## TaMo$_3$ (space group Cmmm)
DFT (PBEsol) results
ΔH$_f$: -0.07 eV per atom

## delafossite ScCuO$_2$ (space group R$\bar{3}$m)
DFT-LDA results
ΔH$_f$: -2.68 eV per atom

## B3PAsSb (space group Imm2)
PET-OMAD-S (machine-learned potential) results
ΔH$_f$: 0.04 eV per atom

## IrPt$_3$ (space group Pm$\bar{3}$m)
PET-OMAD-S (machine-learned potential) results
ΔH$_f$: 0.06 eV per atom

## Pt$_2$Ga$_3$ (space group P$\bar{3}$m1)
r2SCAN meta-GGA results
ΔH$_f$: -0.64 eV per atom

## ScGaN$_2$ (space group R3m)
DFT (PBE) results
remark: doubtful: it includes the strain energy of another functional's geometry
ΔH$_f$: -0.96 eV per atom

## ScCu$_2$ (space group I4/mmm)
r2SCAN meta-GGA results
ΔH$_f$: -0.26 eV per atom

## tetragonal Cr$_2$B
DFT-LDA results
ΔH$_f$: -0.42 eV per atom

## YAlN$_2$ (space group P4/nmm)
r2SCAN meta-GGA results
ΔH$_f$: -1.48 eV per atom

## MoW$_2$ (space group P$\bar{3}$m1)
PET-OMat-S (machine-learned potential) results
ΔH$_f$: -0.01 eV per atom

## RuRhAl2 (space group P4/mmm), 1 + 1 superlattice
DFT (PBE) results
ΔH$_f$: -0.89 eV per atom

## HfMoN (space group P3m1)
DFT (PBEsol) results
ΔH$_f$: -0.89 eV per atom

## cubic V$_3$Si
SevenNet-0 (machine-learned potential) results
ΔH$_f$: -0.47 eV per atom
experiment: formation enthalpy = -186 kJ/mol, or -0.481 eV per atom

## ZrRuPtSi2 (space group I-4m2)
WC results
remark: doubtful: it includes the strain energy of another functional's geometry
ΔH$_f$: -0.88 eV per atom

## HgGaO$_2$ (space group P6$_3$/mmc)
DFT (PBEsol) results
ΔH$_f$: -1.21 eV per atom

## Cu$_3$LaAl$_2$O$_6$ (space group C2/m)
revPBE results
remark: doubtful: it includes the strain energy of another functional's geometry
ΔH$_f$: -1.83 eV per atom

## TiNbTaAl$_5$ (space group P4/mmm)
DFT (PBEsol) results
ΔH$_f$: -0.34 eV per atom

## IrCuAl$_2$ (space group P4/mmm)
DFT (PBEsol) results
ΔH$_f$: -0.57 eV per atom

## NaCaAs (space group P4/nmm)
DFT (PBEsol) results
ΔH$_f$: -0.74 eV per atom

## CaCuSe2 (space group P4/mmm)
DFT-LDA results
ΔH$_f$: -0.91 eV per atom

## WMoSi (space group R3m)
r2SCAN meta-GGA results
ΔH$_f$: 0.25 eV per atom

## In$_2$GaAs$_2$Sb (space group I$\bar{4}$m2)
MACE-MPA-0 (machine-learned potential) results
ΔH$_f$: -0.20 eV per atom

## ZrTi$_3$N$_4$ (space group Pm$\bar{3}$m)
DFT (PBEsol) results
ΔH$_f$: -1.85 eV per atom

## Ta3Ru2Al (space group P4/mmm)
MACE-MPA-0 (machine-learned potential) results
ΔH$_f$: -0.28 eV per atom

## CaNi2P2 (space group I4/mmm)
DFT (PBEsol) results
ΔH$_f$: -0.95 eV per atom

## NaTlS$_2$ (space group R$\bar{3}$m)
r2SCAN+rVV10 results
ΔH$_f$: -0.75 eV per atom

## Pt$_2$CuAl (space group P3m1)
r2SCAN meta-GGA results
ΔH$_f$: -0.36 eV per atom

## VTaNb$_2$C$_4$ (space group I$\bar{4}$m2)
PET-OMAD-S (machine-learned potential) results
ΔH$_f$: -0.58 eV per atom

## Nb$_2$TaC$_3$ (space group P$\bar{3}$m1)
PET-OMAD-S (machine-learned potential) results
ΔH$_f$: -0.65 eV per atom

## Al$_2$PSb (space group P3m1)
DFT (PBE) results
ΔH$_f$: -0.31 eV per atom

## TiHfCAs (space group P4/mmm)
DFT (PBE) results
ΔH$_f$: -0.37 eV per atom

## YTaO$_4$ (space group I$\bar{4}$m2)
DFT (PBEsol) results
ΔH$_f$: -3.29 eV per atom
experiment: YTaO4 (M' monoclinic, P2/c): formation enthalpy = -2067 kJ/mol (powder, 298 K, oxide melt solution calorimetry with literature oxide enthalpies)